Simulation summary

| Crystal | Space group | Case | Method | Remark | Result | expt. |
|---|---|---|---|---|---|---|
| RuNiAl₂ | P4/mmm | - | PBE | without LO-TO splitting | highest optical phonon frequency at Γ 371 cm-1 | - |
| wurtzite magnesium oxide | - | +2% biaxial strain in the (10-10) plane | PET-OMAD-S (machine-learned potential) | - | V/N 12.1 Å³ per atom | unstrained MgO (Fm-3m): volume = 9.35 Å³/atom (300 K, diffraction) |
| Mn₂SbPb | P-6m2 | +2% biaxial strain in the (0001) plane, other dimensions held | PBE | - | DOS within ~0.2 eV of EF 0.524 states/eV per atom; ⟨vF⟩ 5.075 10⁵ m/s; degree of spin polarisation around EF -8.66 %; largest local spin magnetic moment μ_spin 3.423 μ_B; average in-plane stress (tensile positive) 2.390 GPa | - |
| YSc₂N₃ | Immm | at 2 GPa | PBE | without LO-TO splitting | highest optical phonon frequency at Γ 541 cm-1 | - |
| Na₂CoSe₂O₈ | C2/c | - | PBE+U | - | largest local spin magnetic moment μ_spin 2.760 μ_B | - |
| Ti₆GaAs | P-6m2 | -1% biaxial strain in the (0001) plane | SevenNet-l3i5 (machine-learned potential) | - | V/N 15.9 Å³ per atom | - |
| Ni2AlFe | P4/mmm | on the lattice of Ni2MnFe | revPBE | - | magnetic moment 0.84 μB per atom | - |
| rock-salt NaF | Fm-3m | - | HSE06 | - | theoretical lowest direct bandgap 8.911 eV | band gap = 11.5 eV (approximate) |
| ordered Si₀.₅Sn₀.₅ | Cm | - | PBEsol | - | shortest Si nearest-neighbour distance 2.347 Å; maximum first-shell Si–neighbour separation r_max 2.600 Å | - |
| Ba₂ZrGeO₆ | Fm-3m | - | PBEsol | - | V/N 13.1 Å³ per atom | - |
| Ta₂O₅ (tantala) | Cmmm | -2% uniaxial strain along [010] | PBE | without LO-TO splitting | highest optical phonon frequency at Γ 869 cm-1 | - |
| FeZnSSe | Cm | +0.8% biaxial strain in the (001) plane | PBE | - | maximum first-shell S–neighbour separation r_max 2.368 Å; lattice strain perpendicular to the (001) planes -0.566 % | - |